Computed values

crystal	symmetry	system	functional	remark	result	lab value
Na3AsSe4(1 0 0) surface	P-421c	7.4 Å slab	DFT (PBE)	-	surface energy 0.19 J/m2	-
ordered TiPtGe0.5Si0.5(11-20) surface	R3m	6.2 Å slab	DFT (r2SCAN)	-	work function 4.29 eV	-
Ge5Si7	Cm	-	DFT (LDA)	-	bulk modulus 88 GPa	-
Sn2Ge5Si	R3m	neutral Ge-on-Sn antisite (next to 4 Ge), 32-atom cell	DFT (PBE)	-	density of states within about 0.4 eV of the Fermi level 0.093 states/eV per atom	-
Ca2PI(11-20) surface	R-3m	4.3 Å slab	DFT (r2SCAN)	-	electron affinity 2.07 eV	-
InGaZnO4	R3m	neutral O vacancy (next to 3 Ga), 28-atom cell, from the pure elements	PBE+D3	doubtful: it includes the strain energy of another functional's geometry	formation energy 4.06 eV	-
rock-salt AgCl(0 0 1) surface	Fm-3m	21.8 Å slab	DFT (PBEsol)	-	surface energy 0.20 J/m2	-
B1 ZrN(0 0 1) surface	-	9.2 Å slab	DFT (LDA)	-	density of states within about 0.2 eV of the Fermi level 0.442 states/eV per atom	-
SnGeO4	Pmn21	(100) surface, 9.3 Å film	PET-OMat-S (machine-learned potential)	-	surface energy 1.48 J/m2	-
NiSi(0 0 1) surface	Pmmn	4.7 Å slab	DFT (r2SCAN)	-	density of states within about 0.2 eV of the Fermi level 0.348 states/eV per atom	-
O3-NaCoO2	R-3m	-	DFT (PBEsol)	-	lattice constant a 2.898 Å; lattice constant c 15.40 Å; density 5.066 g/cm³; mean distance to the nearest neighbour 2.028 Å; shortest distance between two atoms 1.931 Å	a = 2.888, c = 15.599 Å (rhombohedral layered, 300 K, hexagonal setting, powder XRD)
BiSbSe3	R3m	2D form, thickness 1 layer	PBE+D3(BJ)	doubtful	ionization potential 5.61 eV	-
MgAg2	Cmcm	(001) surface, 4.8 Å film	DFT (r2SCAN)	-	density of states within about 0.2 eV of the Fermi level 0.401 states/eV per atom	-
GaAl5N6(10-10) surface	P31m	9.4 Å slab	HSE06@PBE	-	ionization potential 6.76 eV	-
Ta2SiGe	Imm2	-	rev-vdW-DF2	-	density of states within about 0.4 eV of the Fermi level 0.435 states/eV per atom	-
ThB12	Fm-3m	(001) surface, 3.8 Å film	rVV10	doubtful: it includes the strain energy of another functional's geometry	surface energy 3.45 J/m2	-
ordered Si1.5Ge0.5C(1 0 0) surface	I-4m2	9.8 Å slab	revPBE+D3(BJ)	-	computed band gap 0.00 eV	-
PdNiAlBi	Pmn21	-	DFT (PBE)	without LO-TO splitting	highest zone-center phonon 279 cm-1	-
GaAl3Sb4	R3m	(11-20) surface, 10.9 Å film	BLYP+D3	-	computed smallest direct gap 0.993 eV	-
ordered K0.6Na0.4Cl(0 1 0) surface	Immm	12.1 Å slab	HSE06@PBE	-	computed band gap 6.25 eV	-
Y4P2Se2S	P-42m	-	DFT (r2SCAN)	doubtful: it includes the strain energy of another functional's geometry	energy of mixing from Y4P2Se3 and Y4P2S3 in the P-43m structure -1.723 meV/atom	-
ordered In0.25Al0.25Ga0.5As0.25P0.25Sb0.5	Cm	-	DFT (PBEsol)	-	density 4.997 g/cm³; mean distance to the nearest neighbour 2.486 Å; lattice constant a 13.93 Å; lattice constant b 4.202 Å; lattice constant c 7.268 Å; β of the conventional cell 99.91 °	-
HfSSe	P21/m	2D form, thickness 1 layer	HSE06@PBE	-	computed band gap 1.58 eV	-
wulfenite (PbMoO4)	I41/a	(0 0 1) facet, 12.3 Å slab	RPBE	-	computed band gap 2.79 eV	-